{"formula": "Hf2PSe2", "sg": "R-3m, #166", "xc": "r²SCAN+D4", "bulk modulus [GPa]": 45}
{"formula": "ordered ScTe0.5Se0.5", "sg": "R3m, #160", "xc": "r2SCAN", "bulk modulus [GPa]": 78}
{"formula": "Ba2Zn2B6O13", "sg": "P-1", "xc": "r²SCAN+rVV10", "bulk modulus [GPa]": 71}
{"formula": "Y4BBr5", "sg": "C2/m, #12", "xc": "r²SCAN+rVV10", "bulk modulus [GPa]": 36}
{"formula": "Ti2NbC", "sg": "C2/m", "xc": "r2SCAN", "bulk modulus [GPa]": 158}
{"formula": "BiZrO4", "sg": "P-1, #2", "xc": "r²SCAN+D4", "bulk modulus [GPa]": 148}
{"formula": "CoAl6", "sg": "C2/c, #15", "xc": "r2SCAN", "bulk modulus [GPa]": 113}
{"formula": "CrTaO4", "sg": "I4_1md, #109", "observed": "CrTaO4 (alloy, P42/mnm): bulk modulus 181 GPa", "xc": "r²SCAN+U", "bulk modulus [GPa]": 233}
{"formula": "Si2Se", "sg": "P2/c, #13", "xc": "r²SCAN+rVV10", "bulk modulus [GPa]": 43}
{"formula": "CuMg8Cd16Zn7Se32", "sg": "C2, #5", "xc": "r²SCAN+rVV10", "bulk modulus [GPa]": 56}
{"formula": "V6MnGa", "sg": "R-3m", "xc": "r2SCAN", "bulk modulus [GPa]": 127}
{"formula": "TlEr3Te2", "sg": "Immm, #71", "xc": "r²SCAN+rVV10", "bulk modulus [GPa]": 65}
{"formula": "Mn3Al2Ge", "sg": "Cmmm, #65", "xc": "r2SCAN", "bulk modulus [GPa]": 104}
{"formula": "MoO2(NO3)2", "sg": "P21/c", "xc": "r²SCAN+rVV10", "bulk modulus [GPa]": 11}
{"formula": "InSiSe3", "sg": "P-31m, #162", "xc": "r2SCAN", "bulk modulus [GPa]": 23}
{"formula": "Sc5Pt2Sb", "sg": "I4/mcm, #140", "xc": "r2SCAN", "bulk modulus [GPa]": 88}